Simulation summary

Task: estimate the revTPSS result for BaAl₂ZrO₆ (I4̄2m).
Answer: mean atomic volume 10.8 Å³/atom

Q: What does PBE give for Pt3Zn3Ge2 (Pm) (-2.4% biaxial strain in the (001) plane, other dimensions held)?
A: The average DOS within approximately ±0.2 eV of the Fermi level is 0.306 states/eV per atom.

In the lab, NbN (Fm-3m) shows a plasma energy of 8.89 eV (film, Drude-Lorentz fit to a published dielectric function) and a plasma energy of 7.17 eV (film, 295 K, Drude-Lorentz fit to published optical spectra).
Q: What does PBE give for delta′-niobium(III) nitride?
A: The average DOS within approximately ±0.2 eV of the Fermi level is 0.204 states/eV per atom, the average Fermi velocity is 4.525 10⁵ m/s, the Drude ħω_p (rms average over x, y and z) is 3.292 eV, the basal-plane Drude plasma energy ħω_p is 3.069 eV, the ħω_p,c is 3.696 eV and the directionally averaged resistivity–mean free path product is 21.98 10⁻¹⁶ Ω m².

Task: estimate the PBEsol result for BaSc₂HfO₆ (I4̄2m).
Answer: conduction-band effective mass 0.72 m_e